First-principles data

compound & symmetry & case & functional & remark & result & measured \\
\hline
Ga2AlSb3 & No. 44 & -3% strain applied along the [100] axis & GLLB-SC & - & calculated smallest valence-to-conduction band gap at the same k-point 0.901 eV & - \\
Ga4PAs3 & Cm & - & GW (G0W0@PBE) & - & calculated smallest valence-to-conduction band gap at the same k-point 1.230 eV & Ga4PAs3 (alloy, F-43m): band gap 1.72 eV (film, photoluminescence) \\
half-Heusler YPtSb & - & - & DFT (PBEsol) & without LO-TO splitting & ω_max(Γ) 186 cm⁻¹ & - \\
HfZr2SnO8 & No. 38 & - & MACE-MPA-0 (machine-learned potential) & without LO-TO splitting & ω_max(Γ) 673 cm⁻¹ & - \\
Ge4PbC3 & No. 156 & - & DFT (PBEsol) & - & calculated band gap 0.0 eV & - \\
hexagonal La2O3 & - & - & GW (G0W0@PBE) & - & calculated band gap 5.2 eV & band gap 5.5 eV \\
MnInAlO4 & No. 74 & - & PBE+U & - & formation energy -2.5 eV atom⁻¹ & - \\
orthorhombic tridymite (SiO2) & No. 20 & +2% axial strain along [010] at fixed cross-section & DFT (PBE) & - & electron band mass 0.56 m₀ & SiO2 (amorphous): electron mass 0.5 m_e (film, tunnelling effective mass, thermally grown thin oxide, Fowler-Nordheim tunnelling) \\
W4GaS8 & F-43m & - & vdW-DF2 & doubtful: the average over energy may be far from the value at the Fermi level itself, and can even change the other way & N(E) within ~0.4 eV of EF 0.378 states/eV per atom & - \\
defect chalcopyrite HgGa2Se4 & - & -0.75% strain applied along the [001] axis & DFT-LDA & - & hole effective mass (harmonic mean over directions) 0.200 m₀ & - \\
CsScMo2O8 & No. 164 & - & r2SCAN meta-GGA & - & formation energy -2.6 eV atom⁻¹ & - \\
In3P2Sb & No. 119 & at a pressure of 4.5 GPa & PBE0 & - & calculated band gap 1.5 eV & - \\
Be12Cr & I4/mmm & on the lattice of Be12Ta & DFT (PBE) & - & N(E) within ~0.4 eV of EF 0.199 states/eV per atom; spin polarization ratio near the Fermi energy -9.20 %; highest spin moment of any atom 2.078 μB & - \\
InSbO4 & No. 152 & - & HSE06@PBE & - & calculated band gap 3.4 eV & - \\
NaSb2 & No. 227 & at the lattice parameters of NaBi2 & PBEsol+D3(BJ) & - & calculated band gap 0.0 eV & - \\
Ru3Sb & No. 221 & at the lattice parameters of Ni3Sb & SevenNet-l3i5 (machine-learned potential) & - & Hill shear modulus 89.18 GPa; Young's modulus (Voigt–Reuss–Hill average) 252.1 GPa; c11 528.3 GPa; c12 463.5 GPa; c44 170.6 GPa; VRH Poisson's ratio 0.413 & - \\
CdHg4ZnSe6 & No. 8 & - & DFT (PBEsol) & - & formation energy -0.3 eV atom⁻¹ & - \\
Ca2Ni7P4 & No. 31 & - & DFT (PBE) & - & volume 13 Å3/atom & volume 13.61 Å³/atom (diffraction) \\
GaAlPSb & R3m & - & DFT-LDA & - & formation energy -0.2 eV atom⁻¹ & - \\
ordered Ga0.5Al0.5P & No. 156 & - & SevenNet-l3i5 (machine-learned potential) & - & volume 21 Å3/atom & - \\
HfTi2V2N5 & R-3m & - & DFT-LDA & - & N(E) within ~0.2 eV of EF 0.506 states/eV per atom & - \\
CrSi2 & No. 139 & - & DFT (PBE) & - & volume 12 Å3/atom & CrSi2 (P6422): volume 12.02 Å³/atom (diffraction) \\
ordered InSb0.5P0.5 & No. 115 & at the lattice parameters of In2AsP & DFT (PBE) & - & lowest Γ-point phonon frequency excluding acoustic modes (imaginary reported as negative) 28.42 cm⁻¹ & - \\
MoPtTe4 & P-6m2 & - & rVV10 & - & formation energy -0.1 eV atom⁻¹ & - \\